Computed values

InGaS2 (P-3m1) | PBE+D3(BJ) (remark: doubtful) | average electronic part of the relative permittivity 6.821 | zero-frequency electronic refractive index (directional average) 2.612
ScAl₃O₆ (No. 146) | MACE-MPA-0 (machine-learned potential) | B0 204 GPa
Bi2Te (P4/nmm), at 2 GPa | PBE+D3(BJ) | N(E) within ~0.2 eV of EF 0.571 states/eV per atom
Fe₃CoPdNi (No. 8) | DFT (PBEsol) | lattice parameter a 7.982 Å | b 3.606 Å | c 5.086 Å | density 9.319 g cm⁻³ | mean nearest-neighbor separation 2.478 Å | β angle of the conventional unit cell 107.6 deg
GeSiN₂O (No. 4), +2% isotropic strain within the (100) plane | DFT (PBE) | volume 13.6 Å3/atom
MgSnO₂ (No. 156), in the unit cell of MgZnO₂ | DFT (PBEsol) | mean nearest-neighbor separation 1.954 Å | avg. NN distance at the Sn site (4 neighbors) 2.174 Å
Ag2CuSn (Pmn21), at 12 GPa | DFT (r2SCAN) | N(E) within ~0.2 eV of EF 0.219 states/eV per atom
Au | DFT (PBEsol) (remark: doubtful) | volume 17.3 Å3/atom; vs experiment: volume = 16.88 Å³/atom (293 K, diffraction)
Sr₂Zr₂O₅Te (No. 97), pressure: 2 GPa | TPSS | calculated band gap 1.57 eV
TiS2 (P-3m1) | DFT (LDA) (remark: without LO-TO splitting) | highest-frequency Γ mode without LO–TO splitting 386 1/cm
CrTaN₂ (No. 123), ferromagnetic configuration | DFT (PBE) | lattice parameter a 3.064 Å | c 4.264 Å | density 10.83 g cm⁻³ | mean nearest-neighbor separation 2.132 Å
ZrTiSi2 (Pmmm) | LAK (remark: doubtful: it includes the strain energy of another functional's geometry) | formation energy from the elements -0.37 eV atom⁻¹
Co2InAs (P21), on the lattice of Co2InSb | DFT (PBEsol) (remark: doubtful: the average over energy may be far from the value at the Fermi level itself, and can even change the other way) | N(E) within ~0.2 eV of EF 0.623 states/eV per atom
GaBNAs (P-6m2) | HSE06@PBE | calculated band gap 1.09 eV
Zn₆SSe₅ (No. 156) | DFT (PBE) | volume 23.0 Å3/atom
PtTe₂, 2D sheet | DFT (r2SCAN) | EA 4.08 eV
Fe₃TeO₆ (No. 146), -0.75% [0001] uniaxial strain | DFT (PBE) | lattice parameter a 5.309 Å | c 13.93 Å | density 5.732 g cm⁻³ | mean nearest-neighbor separation 2.008 Å | shortest Fe–neighbor distance in the first coordination shell 1.952 Å | d_max from Fe to its first coordination shell 2.155 Å
Hg₄TeO₇ (No. 216) | DFT (LDA) | volume 16.6 Å3/atom
WSe₂, 2D sheet, isotropic in-plane strain of -1% | DFT (PBE) | ionization potential (IP) 5.04 eV
Nb₅VN₃ (No. 8), +1.5% isotropic strain within the (001) plane | r²SCAN+rVV10 | N(E) within ~0.2 eV of EF 0.437 states/eV per atom
MnCoPdNi (No. 25), (010)-plane biaxial strain: +2%, cell clamped out of plane | WC | net magnetic moment μ 1.56 μB per atom
GaAl₂PAs₂ (No. 156) | DFT (LDA) | harmonic mean of the directional hole effective masses 0.164 m_0
BaAl₂PbO₆ (No. 155) | DFT (PBE) | density 7.020 g cm⁻³ | mean nearest-neighbor separation 2.044 Å | lattice parameter a 5.460 Å | c 13.59 Å | avg. NN distance at the Pb site (3 neighbors) 2.222 Å
Mn₃NiN (No. 123), uniaxial [110] strain of +1%, laterally clamped | DFT (PBEsol) | calculated band gap 0.00 eV